Q: What does DFT-LDA give for an atomically thin sheet of Bi₃SbSeTe₅ (Cm, #8) (1 layer)?
A: The calculated lowest direct band-gap energy E_dir is 1.122 eV.

Q: What does HSE06@PBE give for the (110) surface of BN (F-43m) (8.9 Å film)?
A: The calculated lowest direct band-gap energy E_dir is 4.229 eV.
In the lab, BN (hexagonal (h-BN), P63/mmc) shows a smallest direct gap of 6.45 eV (film, doped, 300 K, photocurrent excitation spectroscopy).

Q: What does PBE0@PBE give for SiO₂(1 0 0) (P2₁, #4) (4.3 Å film)?
A: The calculated lowest direct band-gap energy E_dir is 8.229 eV.
Experiment gives bulk SiO2 (P42/mnm) an optical gap of 8.75 eV (single crystal, 290 K, optical absorption threshold).

Task: estimate the r2SCAN+D3(BJ) result for an atomically thin sheet of CdI2-type MgI₂ (P-3m1, #164) (1 layer).
Answer: calculated lowest direct band-gap energy E_dir 4.728 eV

Task: estimate the PW91 result for Sr₂Ca₂SiGe (Pmn2₁, #31).
Answer: calculated lowest direct band-gap energy E_dir 0.413 eV

Q: What does DFT (PBE) give for the (11-20) surface of CdZnSeTe (P3m1) (6.5 Å film)?
A: The calculated lowest direct band-gap energy E_dir is 1.751 eV.

Q: What does PBE0@PBE give for cristobalite-type GeO₂ (P4₁2₁2, #92)?
A: The calculated lowest direct band-gap energy E_dir is 6.057 eV.
Experimentally, GeO2 (rutile, P42/mnm) has an optical gap of 5.35 eV (direct-allowed transition).

Q: What does HSE03 give for CdZnS₂ (R3m, #160)?
A: The calculated lowest direct band-gap energy E_dir is 2.173 eV.

Q: What does HSE06@PBE give for an atomically thin sheet of brucite (MgH₂O₂) (5 layers)?
A: The calculated lowest direct band-gap energy E_dir is 5.045 eV.

Q: What does optB86b-vdW give for a sheet of W2Se3Te (P21/m) (2 layers)?
A: The calculated lowest direct band-gap energy E_dir is 1.274 eV.

Task: estimate the GLLB-SC result for AsN (Cmc2₁, #36).
Answer: calculated lowest direct band-gap energy E_dir 2.862 eV

Task: estimate the r2SCAN+D3(BJ) result for CdHg₄Se₅(1 0 0) (I-4m2, #119) (4.4 Å film).
Answer: calculated lowest direct band-gap energy E_dir 1.453 eV

Q: What does HSE06@PBE give for ZnO?
A: The calculated lowest direct band-gap energy E_dir is 2.564 eV.
Experimentally, it has a band gap of 3.37 eV (300 K).

Task: estimate the HSEsol result for the (100) surface of HfO2 (Pca21) (10.4 Å film) (remark: doubtful: the cells may differ in a second way, such as a distortion that only some of them made, so their differences needn't come from the stated change).
Answer: calculated lowest direct band-gap energy E_dir 5.620 eV
In experiments on bulk HfO2 (phase not stated), the smallest direct gap is 5.9 eV.

Q: What does PBE+D4 give for an atomically thin sheet of In₃Se₂S (Cm, #8) (1 layer)?
A: The calculated lowest direct band-gap energy E_dir is 1.830 eV.

Q: What does PBEsol+D3 give for the (100) surface of InGaAlAs3 (Imm2) (10.3 Å film)?
A: The calculated lowest direct band-gap energy E_dir is 0.962 eV.

Task: estimate the DFT (PBE) result for the (001) surface of α-PbF2 (Pnma) (15.7 Å film).
Answer: calculated lowest direct band-gap energy E_dir 4.560 eV
In experiments on bulk PbF2 (cubic, Fm-3m), the band gap is 5.0 eV.

Q: What does HSE06@PBE give for Ge₂N₂O(0 1 0) (Cmc2₁, #36) (8.7 Å film)?
A: The calculated lowest direct band-gap energy E_dir is 3.073 eV.

Q: What does HSE06@PBE give for beta-LiGaO₂(0 1 0) (9.6 Å film)?
A: The calculated lowest direct band-gap energy E_dir is 4.546 eV.
Experimentally, bulk LiGaO2 (orthorhombic, Pna21) has a band gap of 5.6 eV.

Q: What does PBE+rVV10L give for the (111) surface of Cu2O (Pn-3m) (9.8 Å film)?
A: The calculated lowest direct band-gap energy E_dir is 0.538 eV.
In the lab, bulk Cu2O (cubic, Pn-3m) shows a band gap of 2.17 eV (298 K).

Q: What does GLLB-SC give for an atomically thin sheet of Ga₂SeS (P3m1, #156) (1 layer)?
A: The calculated lowest direct band-gap energy E_dir is 3.851 eV.

Q: What does DFT-LDA give for Sc₄InN₅(0 1 0) (Immm, #71) (9.0 Å film)?
A: The calculated lowest direct band-gap energy E_dir is 0.682 eV.

Q: What does r2SCAN meta-GGA give for Sc₃Al₂N₅(1 0 0) (C2/m, #12) (3.5 Å film)?
A: The calculated lowest direct band-gap energy E_dir is 1.249 eV.

Q: What does r2SCAN meta-GGA give for LuNaSSe(1 0 0) (I4₁md, #109) (11.2 Å film)?
A: The calculated lowest direct band-gap energy E_dir is 2.642 eV.

Q: What does HSE06@PBE give for Ga₃As₂Sb (C2, #5)?
A: The calculated lowest direct band-gap energy E_dir is 0.907 eV.

Task: estimate the HSE06@PBE result for a (110) thin film of SrF₂ (about 8 Å thick, with Ca for the outermost Sr).
Answer: calculated lowest direct band-gap energy E_dir 7.652 eV

Q: What does HSE06@PBE give for InGaAlP₃(11-20) (P3m1, #156) (5.9 Å film)?
A: The calculated lowest direct band-gap energy E_dir is 1.381 eV.

Task: estimate the HSE06 hybrid DFT result for Si₃GeSn₂ (P3m1, #156).
Answer: calculated lowest direct band-gap energy E_dir 0.275 eV

Task: estimate the r2SCAN+D3(BJ) result for zinc-blende ZnS(1 1 0) (15.2 Å film).
Answer: calculated lowest direct band-gap energy E_dir 2.935 eV
Measurements on bulk ZnS (zincblende, F-43m) find a band gap of 3.54 eV (300 K, direct).

Task: estimate the r2SCAN meta-GGA result for hexagonal Na3Sb (P63/mmc).
Answer: calculated lowest direct band-gap energy E_dir 0.995 eV
When Na3Sb (P63/mmc) is measured, the band gap is 1.1 eV (hexagonal, n-type photocathode).

Q: What does optB88-vdW give for GeSb₂S₂Te₂ (R3m, #160)?
A: The calculated lowest direct band-gap energy E_dir is 0.614 eV.

Task: estimate the DFT (PBEsol) result for GeSc2Se2Te2 (Imm2).
Answer: calculated lowest direct band-gap energy E_dir 0.205 eV